{"formula": "MnTiSb2", "sg": "P-3m1, No. 164", "case": "in the unit cell of MnHfSb2", "xc": "HSE12", "net magnetization [μ_B/atom]": 1.27}
{"formula": "Cr2Cu5Ni", "sg": "I4/mmm, No. 139", "case": "in the unit cell of Cr2Co5Ni", "xc": "r2SCAN+rVV10", "net magnetization [μ_B/atom]": 1.09}
{"formula": "L10 PtCo", "sg": "P4/mmm, No. 123", "xc": "SCAN", "remark": "not the ground state", "net magnetization [μ_B/atom]": 0.00, "observed": "net moment = 1.2 μB/atom"}
{"formula": "MoCo5", "sg": "Cmmm, No. 65", "case": "(100) biaxial strain, ε = +1.5%", "xc": "DFT-r2SCAN", "net magnetization [μ_B/atom]": 1.12}
{"formula": "FePtSe", "sg": "P-3m1, No. 164", "case": "in the unit cell of FeNiSe", "xc": "rev-vdW-DF2", "net magnetization [μ_B/atom]": 0.48}
{"formula": "EuNiGe3", "sg": "I4mm, No. 107", "case": "in the unit cell of EuPtGe3", "xc": "DFT-PBEsol", "net magnetization [μ_B/atom]": 1.34, "observed": "unstrained EuNiGe3 (BaNiSn3-type tetragonal, I4mm): saturation moment per atom = 1.4 μB (single crystal, in a saturating field, 1.8 K, single-crystal magnetisation)"}
{"formula": "VZn3", "sg": "P6_3/mmc, No. 194", "case": "in the unit cell of VAu3", "xc": "DFT-r2SCAN", "net magnetization [μ_B/atom]": 0.00}
{"formula": "NbV4Co", "sg": "F-43m, No. 216", "xc": "GAM", "net magnetization [μ_B/atom]": 0.37}
{"formula": "GdNiO2", "sg": "R-3m", "xc": "MGGAC", "net magnetization [μ_B/atom]": 1.50}
{"formula": "MgMnCl4", "sg": "P2/m, No. 10", "xc": "DFT-r2SCAN", "net magnetization [μ_B/atom]": 0.83}
{"formula": "Y2Co6Al3B", "sg": "P-6m2, No. 187", "xc": "DFT-r2SCAN", "remark": "doubtful", "net magnetization [μ_B/atom]": 0.32}
{"formula": "SrRuNi3O8", "sg": "R-3m, No. 166", "xc": "DFT-HSE06", "net magnetization [μ_B/atom]": 0.46}
{"formula": "Fe2Co3PtNi2", "sg": "Pmm2, No. 25", "xc": "DFT-r2SCAN", "net magnetization [μ_B/atom]": 1.66}
{"formula": "V3Hf4Ga", "sg": "Pmmm, No. 47", "xc": "rVV10", "remark": "doubtful", "net magnetization [μ_B/atom]": 0.23}
{"formula": "CrCl3", "sg": "Pm-3m, No. 221", "case": "in the unit cell of MoCl3", "xc": "BEEF-vdW", "net magnetization [μ_B/atom]": 0.75, "observed": "unstrained CrCl3 (rhombohedral low-temperature phase, R-3): saturation moment per atom = 0.75 μB (in a saturating field, 2 K, magnetization)"}
{"formula": "FeIr3", "sg": "Pm-3m", "xc": "OFR2", "net magnetization [μ_B/atom]": 0.00}
{"formula": "Fe3Al", "sg": "Fm-3m", "xc": "DFT (LDA)", "net magnetization [μ_B/atom]": 0.79, "observed": "saturation moment per atom = 1.3 μB"}
{"formula": "SmAgPb", "sg": "P6_3mc, No. 186", "case": "+2.25% [1-100]/[0001] shear strain", "xc": "DFT-PBEsol", "net magnetization [μ_B/atom]": 1.91}
{"formula": "Cs2MnF6", "sg": "P-3m1", "xc": "mBEEF", "net magnetization [μ_B/atom]": 0.33}
{"formula": "Nd2Rh2Al", "sg": "Immm", "case": "at 5 GPa", "xc": "DFT-r2SCAN", "net magnetization [μ_B/atom]": 1.32}
{"formula": "Hf2ReMn3", "sg": "R-3m, No. 166", "xc": "DFT-PBEsol", "net magnetization [μ_B/atom]": 0.48}
{"formula": "Co5Ni", "sg": "Cmmm, No. 65", "xc": "DFT (LDA)", "net magnetization [μ_B/atom]": 1.42}
{"formula": "Co2P2O7", "sg": "C2/m, No. 12", "xc": "DFT-HSE06", "net magnetization [μ_B/atom]": 0.55}
{"formula": "RuCo2NiAl2", "sg": "P3m1, No. 156", "case": "under 2.5 GPa", "xc": "DFT-r2SCAN", "net magnetization [μ_B/atom]": 0.41}
{"formula": "MnTe", "sg": "P63/mmc", "xc": "DFT (LDA)", "remark": "not the ground state; doubtful: it relaxed to a cell whose proportions differ from the given one's by over 8%", "net magnetization [μ_B/atom]": 0.00}
{"formula": "V2MnRu3", "sg": "P4/mmm", "xc": "DFT-PBEsol", "remark": "not the ground state", "net magnetization [μ_B/atom]": 0.70}
{"formula": "NaDySSe", "sg": "R3m, No. 160", "xc": "DFT-PBEsol", "net magnetization [μ_B/atom]": 1.25}
{"formula": "LaCuSb2O7Cl", "sg": "P4/mmm, No. 123", "case": "under 12 GPa", "xc": "WC", "net magnetization [μ_B/atom]": 0.05}
{"formula": "V2TeSe6", "sg": "P-31m, No. 162", "xc": "rev-vdW-DF2", "net magnetization [μ_B/atom]": 0.23}
{"formula": "GdHgGa", "sg": "P6_3/mmc, No. 194", "xc": "OFR2", "net magnetization [μ_B/atom]": 2.48}
{"formula": "Pb2FeNbO6", "sg": "Fm-3m, No. 225", "case": "uniaxial strain ∥ [110]: +0.8%", "xc": "MVS", "remark": "not the ground state", "net magnetization [μ_B/atom]": 0.50}
{"formula": "Fe2Si", "sg": "P-3m1, No. 164", "case": "uniaxial strain ∥ [0001]: +0.8%", "xc": "DFT (LDA)", "net magnetization [μ_B/atom]": 0.64}